orthorhombic AuV2S4 (Imm2) / DFT (r2SCAN) / G-modulus: 29.7 GPa / tensile modulus: 76.3 GPa / Poisson ratio (ν): 0.28 / calculated density: 5.23 g/cc / bulk modulus under hydrostatic loading: 57.7 GPa / AU: 5.0
Y4RhAl12 (Im-3m) / DFT (r2SCAN) / G-modulus: 70.1 GPa / tensile modulus: 167 GPa / Poisson ratio (ν): 0.19 / calculated density: 4.08 g/cc / bulk modulus under hydrostatic loading: 90.3 GPa / AU: 0.01
hexagonal Ba5Re3O15Cl (P63cm) / DFT (r2SCAN) / G-modulus: 24.0 GPa / tensile modulus: 63.3 GPa / Poisson ratio (ν): 0.32 / calculated density: 6.21 g/cc / bulk modulus under hydrostatic loading: 57.8 GPa / AU: 0.05
Heusler Ru2NbAl / DFT (r2SCAN) / G-modulus: 135 GPa / tensile modulus: 343 GPa / Poisson ratio (ν): 0.27 / calculated density: 9.18 g/cc / bulk modulus under hydrostatic loading: 248 GPa / AU: 0.02
hexagonal ZnHf4N2S (P-6m2) / DFT (r2SCAN) / G-modulus: 106 GPa / tensile modulus: 265 GPa / Poisson ratio (ν): 0.24 / calculated density: 11.7 g/cc / bulk modulus under hydrostatic loading: 172 GPa / AU: 0.09
hexagonal yttrium heptatantalate (P-6c2) / DFT (r2SCAN) / G-modulus: 56.7 GPa / tensile modulus: 156 GPa / Poisson ratio (ν): 0.37 / calculated density: 8.29 g/cc / bulk modulus under hydrostatic loading: 201 GPa / AU: 3.2
Sc4CS3 (I4/mmm) / DFT (r2SCAN) / G-modulus: 80.2 GPa / tensile modulus: 194 GPa / Poisson ratio (ν): 0.21 / calculated density: 3.60 g/cc / bulk modulus under hydrostatic loading: 111 GPa / AU: 0.28
tetragonal Tl2MgSnSe4 (I-42m) / r2SCAN+rVV10 / G-modulus: 15.8 GPa / tensile modulus: 40.6 GPa / Poisson ratio (ν): 0.28 / calculated density: 6.54 g/cc / bulk modulus under hydrostatic loading: 30.7 GPa / AU: 0.43
Ti3Ge (Pm-3n) / DFT (r2SCAN) / G-modulus: 68.2 GPa / tensile modulus: 174 GPa / Poisson ratio (ν): 0.27 / calculated density: 5.60 g/cc / bulk modulus under hydrostatic loading: 128 GPa / AU: 0.05
Ba2CoIrGa6 (R-3m) / DFT (r2SCAN) / G-modulus: 34.1 GPa / tensile modulus: 89.8 GPa / Poisson ratio (ν): 0.32 / calculated density: 7.33 g/cc / bulk modulus under hydrostatic loading: 81.0 GPa / AU: 2.8
hexagonal FeNiP (P-62m) / DFT (r2SCAN) / G-modulus: 77.9 GPa / tensile modulus: 203 GPa / Poisson ratio (ν): 0.30 / calculated density: 7.16 g/cc / bulk modulus under hydrostatic loading: 169 GPa / AU: 0.05
TiPdAg2 (P4mm) / DFT (r2SCAN) / G-modulus: 38.8 GPa / tensile modulus: 105 GPa / Poisson ratio (ν): 0.36 / calculated density: 9.30 g/cc / bulk modulus under hydrostatic loading: 122 GPa / AU: 1.4
C3H10ClN3S (P-1) / r2SCAN+rVV10 / G-modulus: 8.2 GPa / tensile modulus: 21.5 GPa / Poisson ratio (ν): 0.31 / calculated density: 1.49 g/cc / bulk modulus under hydrostatic loading: 17.8 GPa / AU: 1.7
monoclinic FeAs4 (C2/m) / DFT (r2SCAN) / G-modulus: 83.6 GPa / tensile modulus: 200 GPa / Poisson ratio (ν): 0.20 / calculated density: 6.52 g/cc / bulk modulus under hydrostatic loading: 109 GPa / AU: 0.30
MnFe4Ga (P-1) / DFT (r2SCAN) / G-modulus: 66.7 GPa / tensile modulus: 172 GPa / Poisson ratio (ν): 0.29 / calculated density: 7.70 g/cc / bulk modulus under hydrostatic loading: 134 GPa / AU: 3.5
orthorhombic Pd3Bi (Pmmn) / DFT (r2SCAN) / G-modulus: 24.5 GPa / tensile modulus: 69.4 GPa / Poisson ratio (ν): 0.42 / calculated density: 12.7 g/cc / bulk modulus under hydrostatic loading: 137 GPa / AU: 1.6
rhombohedral Sr2CuO2Br (R-3m) / DFT (r2SCAN) / G-modulus: 20.3 GPa / tensile modulus: 54.0 GPa / Poisson ratio (ν): 0.33 / calculated density: 4.36 g/cc / bulk modulus under hydrostatic loading: 53.0 GPa / AU: 0.48
hexagonal Y3GeN2 (P63/mmc) / DFT (r2SCAN) / G-modulus: 82.4 GPa / tensile modulus: 203 GPa / Poisson ratio (ν): 0.23 / calculated density: 5.76 g/cc / bulk modulus under hydrostatic loading: 125 GPa / AU: 0.00
orthorhombic SrAu (Cmcm) / DFT (r2SCAN) / G-modulus: 19.1 GPa / tensile modulus: 50.0 GPa / Poisson ratio (ν): 0.31 / calculated density: 8.02 g/cc / bulk modulus under hydrostatic loading: 42.8 GPa / AU: 0.18
half-Heusler HfCoSb (F-43m) / DFT (r2SCAN) / G-modulus: 91.5 GPa / tensile modulus: 229 GPa / Poisson ratio (ν): 0.25 / calculated density: 10.9 g/cc / bulk modulus under hydrostatic loading: 153 GPa / AU: 0.13 [lab value: Young's modulus 192 GPa (sound velocities)]
triclinic C16H18N2O9 (P1) / r2SCAN+rVV10 / G-modulus: 7.4 GPa / tensile modulus: 19.3 GPa / Poisson ratio (ν): 0.31 / calculated density: 1.60 g/cc / bulk modulus under hydrostatic loading: 14.5 GPa / AU: 6.3
monoclinic Au2GeP2 (C2/m) / DFT (r2SCAN) / G-modulus: 21.5 GPa / tensile modulus: 59.8 GPa / Poisson ratio (ν): 0.39 / calculated density: 9.05 g/cc / bulk modulus under hydrostatic loading: 91.1 GPa / AU: 7.2
Sr2CaPd4Ga3 (P-4m2) / DFT (r2SCAN) / G-modulus: 18.3 GPa / tensile modulus: 50.4 GPa / Poisson ratio (ν): 0.38 / calculated density: 6.57 g/cc / bulk modulus under hydrostatic loading: 69.4 GPa / AU: 0.37
rhombohedral zinc thioindate (R3m) / r2SCAN+rVV10 / G-modulus: 20.6 GPa / tensile modulus: 54.7 GPa / Poisson ratio (ν): 0.33 / calculated density: 4.42 g/cc / bulk modulus under hydrostatic loading: 49.5 GPa / AU: 1.4 [lab value: ZnIn2S4 ((III)a layered polytype, R3m): density 4.42 g/cm³]